In6P3AsSb2 (space group P3m1); PET-OMat-S (machine-learned potential); mean atomic volume 30 Å³/atom
AsIn<sub>2</sub>PS<sub>6</sub> (space group Pmmm); HSE; mean atomic volume 27 Å³/atom
CoNiRu<sub>2</sub>Si<sub>4</sub>Sr<sub>4</sub> (space group P1); r²SCAN; mean atomic volume 24 Å³/atom
GePdSm (space group Cmcm); GGA-PBEsol; mean atomic volume 21 Å³/atom
AuBa<sub>2</sub>CoN (space group P4/mmm); r²SCAN; mean atomic volume 23 Å³/atom
CdClSbSe<sub>2</sub> (space group C2/m); r²SCAN+D3(BJ)-ATM; mean atomic volume 26 Å³/atom
CaI<sub>6</sub>InPbTl (space group R3); GGA-PBEsol; mean atomic volume 43 Å³/atom
Ba<sub>2</sub>BrSb (space group R-3m); SevenNet-l3i5 (machine-learned potential); mean atomic volume 41 Å³/atom
Ag<sub>3</sub>P<sub>11</sub> (space group Cm); r²SCAN; mean atomic volume 20 Å³/atom; vs measured: volume = 20.31 Å³/atom (diffraction)
CdPd<sub>5</sub>Sb (space group P4/mmm); PET-OMAD-S (machine-learned potential); mean atomic volume 17 Å³/atom
Pd<sub>2</sub>Ti (space group I4/mmm), uniaxial [100] strain of +3%; MACE-MPA-0 (machine-learned potential); mean atomic volume 16 Å³/atom
Ba2IrO4 (space group I4/mmm); GGA-PBEsol; mean atomic volume 15 Å³/atom
BaSrBi2O6 (space group Cm); GGA-PBEsol; mean atomic volume 16 Å³/atom
Y5Zr3N8 (space group R-3m); r²SCAN; mean atomic volume 13 Å³/atom
calcium bismuth tantalate (space group I4/mmm); SevenNet-l3i5 (machine-learned potential); mean atomic volume 14 Å³/atom; vs measured: CaBi2Ta2O9 (Cmc21): volume = 13.21 Å³/atom (diffraction)
Cd<sub>2</sub>SSe<sub>3</sub>Te<sub>2</sub>Zn<sub>4</sub> (space group Cm), under biaxial strain of -2% in the (001) plane; r²SCAN; mean atomic volume 25 Å³/atom
BaBi<sub>2</sub>O<sub>6</sub> (space group P-31m), under 7.5 GPa; MACE-MPA-0 (machine-learned potential); mean atomic volume 16 Å³/atom
Pb3SnSe4 (space group C2/m), at 2 GPa; MS0; mean atomic volume 28 Å³/atom
dicobalt nitride (space group Pbcn); HSE; mean atomic volume 9 Å³/atom; vs measured: Co2N (Pnnm): volume = 9.52 Å³/atom (diffraction)
Be<sub>2</sub>SSe (space group I-42d); PET-OMAD-S (machine-learned potential); mean atomic volume 15 Å³/atom
AgAuZnSiTe4 (space group I-4); AM05; mean atomic volume 30 Å³/atom
Ca<sub>3</sub>O<sub>4</sub>Pb (space group Pm-3m); HSE; mean atomic volume 15 Å³/atom
Ge<sub>7</sub>S<sub>2</sub>SeTe<sub>4</sub> (space group R3m), under biaxial strain of -0.8% in the (0001) plane; r²SCAN; mean atomic volume 25 Å³/atom
C<sub>2</sub>CrN<sub>2</sub>V<sub>3</sub> (space group P-6m2); GGA-PBEsol; mean atomic volume 9 Å³/atom
Sr2PtZn3Ga4 (space group P-4m2); HSE; mean atomic volume 21 Å³/atom
Au<sub>2</sub>BaP<sub>2</sub> (space group I4/mmm); GGA-PBEsol; mean atomic volume 20 Å³/atom
Hf3Ti2In3 (space group Immm); MACE-MPA-0 (machine-learned potential); mean atomic volume 21 Å³/atom
BeHg<sub>2</sub>STe<sub>2</sub> (space group I-4m2); GGA-PBEsol; mean atomic volume 27 Å³/atom
AgCuGa<sub>2</sub>SeTe<sub>3</sub> (space group Cm); r²SCAN; mean atomic volume 27 Å³/atom
AlPt<sub>2</sub> (space group Pmma), under biaxial strain of +3% in the (001) plane; r²SCAN; mean atomic volume 15 Å³/atom
Ge<sub>4</sub>Ni<sub>7</sub> (space group Imm2); GGA-PBEsol; mean atomic volume 12 Å³/atom
GaMg<sub>2</sub> (space group C2/m); GGA-PBEsol; mean atomic volume 20 Å³/atom; vs measured: GaMg2 (P-62c): volume = 20.15 Å³/atom (diffraction)